Calculated properties

Crystal, Symmetry, System, Method, Remark, Calculated bandgap [eV], measured
NbSnAs, P4/nmm, -, LDA (VWN), -, 0.00, -
orthorhombic In5N2As3, "Imm2, no. 44", -, vdW-DF-cx, -, 0.00, -
Sn4GeSi3, Amm2, -, TPSS, doubtful: the gap is so narrow that the bands may be crossed or inverted, 0.05, -
C16H24Cl2N2O4, P-1, +2% biaxial strain in the (001) plane, HSE06+D3, -, 2.59, -
TiSHCl, R3m, on the lattice of ZrSHCl, optB86b-vdW, -, 0.96, -
chalcopyrite silver aluminium sulfide, -, under biaxial strain of -1% in the (100) plane, DFT-PBEsol, -, 1.81, "unstrained AgAlS2 (I-42d): band gap = 3.19 eV (single crystal, 300 K, thermoreflectance)"
trigonal Ru3TiCN3, "P3m1, no. 156", -, DFT (r2SCAN), -, 0.00, -
trigonal NbHf3Se7Te, "P3m1, no. 156", -, hybrid DFT (HSE06), -, 0.00, -
monoclinic ZnCdMg4S6, "P2/m, no. 10", -, SCAN0, -, 3.49, -
monoclinic ordered Mg0.6Zn0.3Hg0.1S0.2Te0.8, "Cm, no. 8", -, hybrid DFT (HSE06), -, 1.38, -
monoclinic HgCa2O2I2, "C2/m, no. 12", -, r2SCANh, -, 3.33, -
orthorhombic MgSnPbTe3, "Imm2, no. 44", under biaxial strain of +2% in the (100) plane, GW (G0W0@HSE06), -, 0.47, -
chalcopyrite copper indium telluride, -, under biaxial strain of +1% in the (001) plane, hybrid DFT (HSE06), -, 0.99, unstrained CuInTe2 (I-42d): band gap = 1.0 eV
monoclinic CrO2Cl2, "P21, no. 4", -, MS1, -, 2.64, -
orthorhombic ScGeNO2, "Imma, no. 74", same cell size and shape as ScTiNO2, hybrid DFT (HSE06), -, 2.00, -
trigonal Ga2In2NSb3, "P3m1, no. 156", -, hybrid DFT (HSE06), -, 0.00, -
monoclinic ordered Cd2Mn3Te0.5S1.5Se3, "Pm, no. 6", -, hybrid DFT (HSE06), -, 1.19, -
rhombohedral PbCaLi2Cl6, "R3, no. 146", -3% strain applied along the [0001] axis, DFT (LDA), -, 3.87, -
tetragonal TiFe4Si3, "P4/mmm, no. 123", under biaxial strain of -2% in the (001) plane, PBEsol+DMFT, -, 0.00, -
hexagonal nickel disulfide, "P63mc, no. 186", -3.6% strain applied along the [11-20] axis, HISS, -, 0.00, "unstrained NiS2 (cubic pyrite, Pa-3): band gap = 0.5 eV (optical spectroscopy)"
rhombohedral WTa2B6, "R-3m, no. 166", +1% strain applied along the [11-20] axis, WC, -, 0.00, -
orthorhombic Al3N2P, "Cmc21, no. 36", -, hybrid DFT (HSE06), -, 3.46, -
monoclinic Ti2CrTe4, "C2/m, no. 12", up-up-down spin configuration, BEEF-vdW, -, 0.00, -
CsRbLi2GeO4, P-1, on the lattice of CsRbLi2SiO4, hybrid DFT (HSE06), -, 5.78, -
orthorhombic In4NP2As, "Pmm2, no. 25", -, hybrid DFT (HSE06), -, 0.00, -
MgGa2O4, Pnma, -, hybrid DFT (HSE06), -, 4.85, -
monoclinic WPbBa2O6, "C2/m, no. 12", same cell size and shape as Ba2CaWO6, hybrid DFT (HSE06), -, 2.39, -
tetragonal Pb2CaNBi, "P4/mmm, no. 123", -, hybrid DFT (HSE06), -, 0.00, -
orthorhombic Fe5B2, "Cmmm, no. 65", -, DFT (r2SCAN), -, 0.00, -
hexagonal xenon, "P63/mmc, no. 194", P = 2 GPa, TM, -, 6.47, Xe (solid) at ambient pressure: band gap = 9.3 eV (direct)
triclinic Ga3ScLa4O12, "P-1, no. 2", -, r2SCAN+rVV10, -, 4.98, -
tetragonal AgPdHf, "I4mm, no. 107", +1% strain applied along the [110] axis, DFT (r2SCAN), -, 0.00, -